Calculated properties

Task: estimate the r2SCAN meta-GGA result for rock-salt silicon carbide (+3% biaxial strain in the (001) plane, other dimensions held).
Answer: density of states within about 0.2 eV of the Fermi energy 0.169 states/eV per atom and average Fermi velocity 5.569 10⁵ m/s

Q: What does r2SCAN meta-GGA give for Ni3Fe in Fm-3m (remark: doubtful)?
A: The density of states within about 0.2 eV of the Fermi energy is 1.012 states/eV per atom and the spin polarization near EF is -68.62 %.

Task: estimate the PBE+D3 result for Pb2Si2CGe3 in Pm.
Answer: density of states within about 0.2 eV of the Fermi energy 0.139 states/eV per atom

Task: estimate the rev-vdW-DF2 result for CuCl2 in Pnnm.
Answer: density of states within about 0.2 eV of the Fermi energy 0.395 states/eV per atom, spin polarization near EF -7.08 % and largest single-site spin moment (m_max) 0.433 Bohr magnetons
Measurements on CuCl2 (monoclinic layered, C2/m) find an ordered moment of 0.5 μB (for Cu, 2 K, neutron powder diffraction).

Q: What does SCAN give for Ta3Ti2C5 in C2/m (+1.5% uniaxial strain along [010])?
A: The density of states within about 0.2 eV of the Fermi energy is 0.285 states/eV per atom.

Task: estimate the WC result for Ni3Cu3Sn2 in Pm, No. 6.
Answer: density of states within about 0.2 eV of the Fermi energy 0.485 states/eV per atom

Task: estimate the DFT (PBEsol) result for rock-salt vanadium carbide in Fm-3m, No. 225.
Answer: density of states within about 0.2 eV of the Fermi energy 0.542 states/eV per atom, average Fermi velocity 4.833 10⁵ m/s, modulus of rigidity (Hill average) 234.6 GPa, Hill Young's modulus EH 568.7 GPa, c11 712.8 GPa and c12 137.9 GPa
As measured, it has a shear modulus of 163 GPa (polycrystal, 298 K) and a Young's modulus of 430 GPa (cubic).

Task: estimate the SCAN result for HfSnO2S2 in Cmmm, No. 65 (at 16 GPa).
Answer: density of states within about 0.2 eV of the Fermi energy 0.084 states/eV per atom

Task: estimate the MS2 result for TaNbAsBi in Imm2, No. 44.
Answer: density of states within about 0.2 eV of the Fermi energy 0.286 states/eV per atom and average Fermi velocity 3.955 10⁵ m/s

Q: What does WC give for a two-dimensional structure of Zr2SSe3 (on the lattice of Mo2SSe3) (remark: doubtful)?
A: The density of states within about 0.2 eV of the Fermi energy is 0.428 states/eV per atom.

Q: What does DFT-LDA give for WTiSSe3 in P3m1 (+3% biaxial strain in the (0001) plane, other dimensions held)?
A: The density of states within about 0.2 eV of the Fermi energy is 0.227 states/eV per atom, the elastic strain energy is 23.63 meV/atom and the average in-plane stress (tensile positive) is 6.119 GPa.

Q: What does r2SCAN meta-GGA give for Sc2PI in Fmmm (at 3 GPa)?
A: The density of states within about 0.2 eV of the Fermi energy is 0.529 states/eV per atom.

Task: estimate the r2SCAN meta-GGA result for palladium silicide in P-62m, No. 189 (+2.4% uniaxial strain along [1-100], other dimensions held).
Answer: density of states within about 0.2 eV of the Fermi energy 0.207 states/eV per atom, elastic strain energy 5.957 meV/atom and axial stress under uniaxial loading (tensile positive) 5.450 GPa

Q: What does DFT (PBEsol) give for AgBiO2 in R-3m (on the lattice of NaBiO2)?
A: The density of states within about 0.2 eV of the Fermi energy is 0.065 states/eV per atom.

Q: What does RPBE give for Ru3Pt in Imm2, No. 44?
A: The density of states within about 0.2 eV of the Fermi energy is 1.109 states/eV per atom and the average Fermi velocity is 3.815 10⁵ m/s.

Q: What does DFT (PBE) give for PdIr in R-3m, No. 166 (+2.4% biaxial strain in the (0001) plane) (remark: doubtful: the average over energy may be far from the value at the Fermi level itself, and can even change the other way)?
A: The density of states within about 0.2 eV of the Fermi energy is 1.257 states/eV per atom.

Q: What does DFT-LDA give for Ga2PSb in R3m?
A: The density of states within about 0.2 eV of the Fermi energy is 0.042 states/eV per atom.

Task: estimate the DFT (PBEsol) result for ThGa2 in P6/mmm (+0.75% biaxial strain in the (0001) plane).
Answer: density of states within about 0.2 eV of the Fermi energy 0.229 states/eV per atom, average Fermi velocity 4.292 10⁵ m/s, elastic strain energy 1.330 meV/atom and average in-plane stress (tensile positive) 1.326 GPa

Q: What does RPBE give for TaNb5 in P2/m, No. 10 (on the lattice of TaW5)?
A: The density of states within about 0.2 eV of the Fermi energy is 1.268 states/eV per atom.

Q: What does AM05 give for Ge4Sn in C2/m, No. 12?
A: The density of states within about 0.2 eV of the Fermi energy is 0.050 states/eV per atom.

Task: estimate the DFT-LDA result for PbH4 in Cmcm, No. 63.
Answer: density of states within about 0.2 eV of the Fermi energy 0.146 states/eV per atom

Q: What does DFT (PBE) give for Y2PCl3 in P4/mmm, No. 123?
A: The density of states within about 0.2 eV of the Fermi energy is 0.248 states/eV per atom.

Task: estimate the DFT-LDA result for Th2BiN2 in I4/mmm (at 2 GPa).
Answer: density of states within about 0.2 eV of the Fermi energy 0.172 states/eV per atom

Task: estimate the DFT-LDA result for Cd2SSe in P4/mmm, No. 123 (at 4 GPa).
Answer: density of states within about 0.2 eV of the Fermi energy 0.155 states/eV per atom and average Fermi velocity 4.075 10⁵ m/s

Task: estimate the DFT (PBE) result for CoNiGeSi in Pmc2_1, No. 26 (+3% uniaxial strain along [100]).
Answer: density of states within about 0.2 eV of the Fermi energy 0.312 states/eV per atom, elastic strain energy 0.891 meV/atom and axial stress under uniaxial loading (tensile positive) 1.132 GPa

Q: What does MS2 give for Pt4GeSi3 in R3m, No. 160?
A: The density of states within about 0.2 eV of the Fermi energy is 0.237 states/eV per atom.

Q: What does DFT-LDA give for Co6ZnGeC2 in P4/mmm, No. 123?
A: The density of states within about 0.2 eV of the Fermi energy is 0.564 states/eV per atom.

Q: What does DFT (PBE) give for ZrHfGe2Si2 in C2, No. 5?
A: The density of states within about 0.2 eV of the Fermi energy is 0.323 states/eV per atom.

Q: What does DFT (PBEsol) give for Ti2NbAl5 in Pmm2, No. 25?
A: The density of states within about 0.2 eV of the Fermi energy is 0.486 states/eV per atom.

Task: estimate the r2SCAN meta-GGA result for SnGe2Si5 in P3m1, No. 156 (+1.6% biaxial strain in the (0001) plane).
Answer: density of states within about 0.2 eV of the Fermi energy 0.079 states/eV per atom, elastic strain energy 6.294 meV/atom and average in-plane stress (tensile positive) 2.839 GPa

Task: estimate the r2SCAN meta-GGA result for ReSSe in R3m.
Answer: density of states within about 0.2 eV of the Fermi energy 0.692 states/eV per atom and average Fermi velocity 3.508 10⁵ m/s

Task: estimate the r2SCAN meta-GGA result for rock-salt niobium nitride.
Answer: density of states within about 0.2 eV of the Fermi energy 0.459 states/eV per atom